Calculated properties

When the (010) surface plane of monoclinic NiAgCu2 in P2_1/m, no. 11 (7.9 Å thick layer) is calculated with DFT-PBEsol, the computed band gap is 0.00 eV.
Experiment gives bulk MgSnN2 (alloy, Fm-3m) a band gap of 2.3 eV. When the (11-20) surface plane of trigonal MgSnN2 (magnesium tin nitride) in P3m1, no. 156 (6.8 Å thick layer) is calculated with rev-vdW-DF2, the computed band gap is 0.50 eV.
When the (010) surface plane of monoclinic ordered Sc0.25Al0.75N in Cm, no. 8 (6.5 Å thick layer) is calculated with DFT-PBE, the computed band gap is 2.49 eV.
We ran GW (G0W0@PBEsol) on tetragonal Hf2ZrSnO8 in I-42m, no. 121 and found that its computed band gap is 5.26 eV.
We ran DFT-PBE on N-melilite La2Si3N4O3 and found that its computed band gap is 2.84 eV.
We ran DFT (LDA) on MgAs2O6 in C2/m and found that its computed band gap is 2.22 eV.
Measurements on bulk Y2O3 (Ia-3) find a band gap of 5.6 eV (approximate). We ran RPBE on the (11-20) surface plane of A-type yttrium(III) oxide (5.5 Å thick layer) and found that its computed band gap is 2.50 eV.
Experimentally, MgSiN2 (Pna21) has a band gap of 5.6 eV (X-ray emission and absorption). We ran HSEsol on MgSiN2 in R-3m and found that its computed band gap is 5.69 eV.
Measurements on bulk ZnS (P63mc) find a band gap of 3.87 eV. When the (11-20) surface of wurtzite ZnS in P63mc (5.7 Å film) is calculated with DFT-HSE06, the computed band gap is 4.03 eV.
Experiment gives LiCl (Fm-3m) a band gap of 9.4 eV (NaCl structure). We ran HSE06@PBE on rock-salt lithium chloride in Fm-3m, no. 225 and found that its computed band gap is 7.87 eV.
We ran HSE06@PBE on the (100) surface plane of tetragonal ordered Cs0.5Li0.5Br in P4/nmm, no. 129 (13.1 Å thick layer) and found that its computed band gap is 5.29 eV.
We ran DFT-r2SCAN on the (001) surface plane of orthorhombic PtNi2 in Immm, no. 71 (11.6 Å thick layer) and found that its computed band gap is 0.00 eV.